(110) BaNi2Cu3 surface [Cmcm, No. 63], no spin
functional: RPBE
E_surf: 0.6 J/m²

Ba2TiO4 [I4/mmm, No. 139]
functional: r2SCAN meta-GGA
density: 5.99 g/cm³
decomposition energy ΔEd (compound minus competing phases): 17 meV per atom
cohesion energy: 6.13 eV/atom
observed: Ba2TiO4 (P21/c): density 5.3 g/cm³ (pycnometric)

Zn16Be16OTe31 [Imm2]
functional: HSEsol
heat of formation: -0.5 eV/atom

ScCrO3 [Pnma]
functional: a learned potential, on slabs that it relaxed and DFT didn't
average surface energy of the equilibrium crystal shape from slabs relaxed with a machine-learned potential rather than DFT: 1.96 J/m²
percentage area of the dominant form in the equilibrium habit, from slabs optimised with a machine-learned interatomic potential and not DFT: 67 %
flatness of the equilibrium crystal shape from slabs relaxed with a machine-learning potential rather than DFT: 1.11
Wulff shape elongation (MLIP-relaxed slabs, no DFT relaxation): 1.008
equilibrium morphology sphericity (slabs optimised by ML potential, not by DFT): 0.93

(112) ZrCuZn5 surface [P4/mmm, No. 123]
functional: r2SCAN meta-GGA
E_surf: 1.4 J/m²

SrNi2(AsO4)2 [R-3, No. 148]
functional: r²SCAN+U
volume per atom: 12 Å^3/atom

ordered KMg0.5Zn0.5F3 [P4/mmm, No. 123]
functional: r2SCAN meta-GGA
shear modulus μ: 45 GPa
elastic modulus (E): 114 GPa

portlandite (Ca(OH)2)
functional: r²SCAN+rVV10
calculated band gap Eg: 4.9 eV

(11-20) Er3CuAl3Si2 surface [P-62m, No. 189]
functional: DFT-LDA
E_surf: 1.6 J/m²

(100) Zn2TeO5 surface [C2/c, No. 15]
functional: r²SCAN+rVV10
CBM depth below vacuum (semi-local functional): 5.53 eV
ionization potential (semilocal DFT): 7.62 eV

fergusonite YNbO4 [C2/c], Mo on Nb's site
functional: the study of a defect in HSE06 (with r²SCAN's lattice and size correction)
donor ionisation energy EC − ED calculated with HSE06: 2.05 eV
defect acceptor charge transition level (CTL) relative to EV from the HSE06 hybrid functional: 4.03 eV
HSE06-calculated depth ΔE of the deepest defect level from the closer of Ec and Ev: 2.05 eV

(100) Tm3Mg2Al surface [P4/mmm, No. 123]
functional: r2SCAN meta-GGA
E_surf: 1.2 J/m²

Hf5Si3 [P63/mcm, No. 193]
functional: r2SCAN meta-GGA
surface energy of the most stable facet and termination: 1.73 J/m²
work function ϕ of the energetically favoured termination of the easiest-to-form crystal face: 4.15 eV

(110) CdTe surface
functional: r²SCAN+rVV10
CBM depth below vacuum (semi-local functional): 4.33 eV
ionization potential (semilocal DFT): 5.50 eV
observed: ionisation energy 5.8 eV ((110) face); CdTe (cubic, F-43m): electron affinity 4.4 eV

Y4CO3 [P2/c, No. 13]
functional: r2SCAN meta-GGA
bulk modulus B: 149 GPa

Cd2Ge2AsP3 [C2], Cu on Cd's site
functional: r²SCAN, against HSE06's band edges
acceptor ionization energy ΔEA from the valence band edge: 0.05 eV
trap depth of the deepest defect level, relative to the nearest band edge: 0.05 eV